Zr4NbN4 [I4/m] was studied in PBEsol, where its volume equals 13 Å³/atom.
K$_2$NaLiAg$_4$I$_8$ [P222] was studied in LDA (remark: doubtful: it includes the strain energy of another functional's geometry), where its formation energy equals -0.9 eV/atom.
Within PBEsol, Ni$_5$GaAs [P4/mmm] is found to have a volume of 12 Å³/atom.
A substitutional B impurity at the N site ($\mathrm{B_{N}}$) (next to 1 Hf and 5 Zr) in ordered Hf$_{0.6}$Zr$_{0.4}$N [I4/mmm] (1 in 25) was studied in r2SCAN, where its lattice constant a equals 3.224 Å, its lattice constant c equals 22.84 Å, its mean distance from the doped site to its 6 nearest neighbours equals 2.280 Å and its change in volume per atom equals 0.806 %.
A substitutional H impurity at the O site ($\mathrm{H_{O}}$) (site 2 of 2) in a sheet of MoO$_2$Cl$_2$ (1 in 8) was studied in HSE06 (remark: doubtful: the result may have an error that comes from the set-up or the analysis), where its largest spin moment on one atom equals 0.443 μB.
The (010) surface of InGa3N2Sb2 [Cm] (5.7 Å film) was studied in r2SCAN, where its surface energy equals 0.5 J/m2.
NiTl$_6$ [P4/mmm] was studied in vdW-DF3-opt2, where its calculated band gap equals 0.0 eV.
Within PBEsol, SrLaO$_4$ [Cm] is found to have a volume of 16 Å³/atom.
Hf$_3$TiIr$_2$Al$_{16}$ [I4mm] was studied in PBEsol+D3(BJ)-ATM, where its density of states within about 0.4 eV of the Fermi level equals 0.389 states/eV per atom and its energy of mixing from Hf2IrAl8 and Ti2IrAl8 in the P4/mmm structure equals 2.143 meV/atom.
Ba$_2$Cu$_2$Cd$_2$S$_5$ [C2/m] was studied in HISS+SOC, where its calculated band gap equals 2.7 eV. Experimentally, Ba2Cu2Cd2S5 (C2/m) has a band gap of 2.21 eV (UV-vis diffuse reflectance).
The (101) face of CsCo$_2$S$_2$ [I4/mmm] (3.6 Å film) was studied in PBEsol, where its calculated band gap equals 0.0 eV.
Within r2SCAN, a neutral native Mg interstitial ($\mathrm{Mg_{i}}$) in Mg$_2$RhIn$_3$ [Pmma] (24-atom cell, from the pure elements) is found to have a formation energy of 1.4 eV.
A neutral missing O atom ($\mathrm{v_{O}}$) (next to 1 Sn) in La$_6$SnO$_{12}$ [R-3] (38-atom cell, from the pure elements) was studied in PBEsol, where its formation energy equals -0.3 eV.
Within vdW-DF3-opt1, Re substituting for Mo in NbMoGe4 [C2/m] (1 in 6) is found to have a density of states within about 0.4 eV of the Fermi level of 0.340 states/eV per atom.
A substitutional vanadium impurity at the Si site in C40 CrSi$_2$ [P6$_2$22] (1 in 18) was studied in r2SCAN, where its lattice constant a equals 4.391 Å, its lattice constant c equals 6.323 Å, its mean distance from the doped site to its 10 nearest neighbours equals 2.522 Å and its change in volume per atom equals 1.179 %.
TaZn3 [P63/mmc] was studied in vdW-DF3-opt1, where its density of states within about 0.4 eV of the Fermi level equals 0.373 states/eV per atom.